Computed values

HgPb₂Se₂Cl₂ (C2/m) by mBEEF (remark: doubtful: it includes the strain energy of another functional's geometry) => formation energy -0.70 eV/atom
Bi₃FeRh₄La₂ (P4̄m2) by r²SCAN (remark: not the ground state) => volume 22.1 Å³/atom
HfTa₂SiC₄ (P3m1) by r²SCAN => density 9.453 g/cm³, mean distance to the nearest neighbour 2.014 Å, lattice constant a 3.420 Å, lattice constant c 10.69 Å, mean distance from the Hf site to its 4 nearest neighbours 2.138 Å
L10 FePt (P4/mmm) by GGA-PBEsol (remark: not the ground state) => density 15.53 g/cm³, mean distance to the nearest neighbour 2.649 Å, lattice constant a 2.705 Å, lattice constant c 3.666 Å, mean distance from the Fe site to its 12 nearest neighbours 2.668 Å; vs measured: a = 2.722, c = 3.7 Å; FePt (tetraferroplatinum, tetragonal, P4/mmm): density 15.16 g/cm³
Al₂Cr₅CN₂ (R3̄m) by HSE (remark: not the ground state) => net magnetic moment 0.93 μB/atom
B8 BeSe by HISS => mean electron effective mass 0.36 m_e
Hf₆Ta (I4/mmm) by r²SCAN (remark: doubtful) => density of states within about 0.2 eV of the Fermi level 1.402 states/eV per atom
rutile-type WO₂, -0.5% biaxial strain in the (100) plane by GGA-PBEsol => volume 10.9 Å³/atom; vs measured: unstrained WO2 (P21/c): volume 11.09 Å³/atom (diffraction)